First-principles data

VGe2Sb (#160); r2SCAN+rVV10; density of states within about 0.2 eV of the Fermi level: 0.753 states/eV per atom; mean Fermi velocity: 2.537 10⁵ m/s
B20 MnSi (P213), +1% biaxial strain in the (001) plane; MACE-MPA-0 (machine-learned potential); energy relative to the unstrained cell: 2.751 meV/atom; mean in-plane stress, positive in tension: 3.681 GPa
NaYGe2O6 (#123), under an applied pressure of 8 GPa; HSE06@PBE; theoretical smallest direct gap: 4.152 eV
CsAuSe (#63); DFT-PBEsol; electron effective mass: 0.35 electron masses
AuCu7O4 (#10); HSEsol; theoretical smallest direct gap: 1.772 eV
ilmenite MgTiO3; rigid-ion Morse (force field); bulk modulus: 165 GPa; vs experimental value: bulk modulus 161 GPa (single crystal, high-pressure single-crystal X-ray diffraction)
Sr2HfRuO6 (I4/m); DFT-PBE (remark: doubtful: it includes the strain energy of another functional's geometry); formation energy: -2.61 eV per atom
TiWO5 (#26); DFT-PBE; formation energy: -2.44 eV per atom
BiNiO3 (#99); DFT-PBEsol; formation energy: -1.05 eV per atom
Hf4Se3S5 (#8), Cm atomic arrangement with 58% mixed pairs; hybrid DFT (HSE06); theoretical band gap: 1.20 eV
Mn2AsBr (#156); rVV10; formation energy: -0.10 eV per atom
PbHgTe2 (#160); PBE+D3; hole mass (harmonic mean over directions): 0.356 m_e
In2GeSiO7 (Cm), +2.4% biaxial strain in the (010) plane; DFT-PBE; energy relative to the unstrained cell: 8.279 meV/atom; mean in-plane stress, positive in tension: 4.519 GPa
CdSnO3 (C2/m); DFT-PBE; electron effective mass: 0.12 electron masses
α-LiSiNO, uniaxial strain ε = -1.2% along [010]; DFT-PBE; longest distance from N to its first shell of neighbours: 1.775 Å; mean transverse strain: 0.191 %
Mn5Ge2Si (#55); DFT-PBE; formation energy: -0.13 eV per atom
HfGe3Si2N8 (#6); DFT (r2SCAN); theoretical smallest direct gap: 2.964 eV
ZrHfO4 (#26); MACE-MPA-0 (machine-learned potential); volume: 12.2 Å³ per atom
GeCdZn4O6 (#8); SevenNet-l3i5 (machine-learned potential); formation energy: -1.23 eV per atom
Na3Cl2I (#164); DFT-PBE; elastic constant C13: 13.49 GPa; elastic constant C33: 33.28 GPa; elastic constant C44: 13.16 GPa
AgIn2 (#160); DFT-PBE; volume: 23.5 Å³ per atom; vs experimental value: AgIn2 (I4/mcm): volume 22.17 Å³/atom (diffraction)
ReO3-type AlF3, +2% (001) biaxial strain; DFT (LDA); energy relative to the unstrained cell: 9.869 meV/atom; mean in-plane stress, positive in tension: 6.714 GPa
CaPd2Ge2 (#139); DFT-PBEsol; formation energy: -0.74 eV per atom
TaW3Si8 (#47), +2% (001) biaxial strain; DFT-PBE; density of states within about 0.4 eV of the Fermi level: 0.221 states/eV per atom; energy relative to the unstrained cell: 15.52 meV/atom; mean in-plane stress, positive in tension: 8.601 GPa
SnO2 (#180); HSE06@PBE; theoretical smallest direct gap: 3.553 eV; vs experimental value: SnO2 (rutile, P42/mnm): band gap 3.5 eV
Sn2S3Se (#8); HSE06+D3(BJ) (remark: doubtful: it includes the strain energy of another functional's geometry); energy relative to the Cm order with 38% unlike pairs: 4.001 meV/atom
YNiC2 (#38); DFT (r2SCAN); density of states within about 0.2 eV of the Fermi level: 0.282 states/eV per atom; mean Fermi velocity: 3.926 10⁵ m/s
NaCl-type YS; DFT-PBE; density of states at the Fermi level: 0.474 states/eV per atom; mean Fermi velocity: 8.434 10⁵ m/s
In2Ga2PSb3 (#160); revPBE (remark: doubtful); density of states within about 0.2 eV of the Fermi level: 0.030 states/eV per atom
CuAu-I GaAlAs2; GFN1-xTB (tight binding); volume: 22.8 Å³ per atom
HfSSe (P3m1); PBE+D3(BJ); density: 6.978 g/cm³; mean distance to the nearest neighbour: 2.584 Å; lattice constant a: 3.663 Å; lattice constant c: 5.930 Å; mean distance from the Hf site to its 6 nearest neighbours: 2.606 Å
WMo2S6, isolated sheet, biaxial in-plane strain ε = +2.4%; GFN1-xTB (tight binding); hole mass (harmonic mean over directions): 1.064 m_e; energy relative to the unstrained cell: 12.35 meV/atom; mean in-plane stress, positive in tension: 2.581 N/m